DFT results

Q: What does r2SCAN meta-GGA give for the (311) surface of cubic Cu$_2$O (cuprous oxide) in Pn$\bar{3}$m, #224 (thickness t = 5.1 Å)?
A: The EA is 4.41 eV.
Experimentally, Cu2O (cuprite, Pn-3m) has an electron affinity of 3.2 eV.

Task: estimate the HSE06 hybrid DFT result for the (11-20) surface of PdNi in P3m1 (4.0 Å film) (remark: doubtful: it includes the strain energy of another functional's geometry).
Answer: specific surface energy 1.50 J m⁻²